Calculated properties

In the lab, MnS (F-43m) shows a volume of 21.95 Å³/atom (diffraction). According to DFT (PBEsol), MnS (R-3m, rhombohedral) has a volume of 15.9 Å³ per atom.
At the WC level, SiZr2TiO8 (I-4, tetragonal) shows a volume of 10.3 Å³ per atom.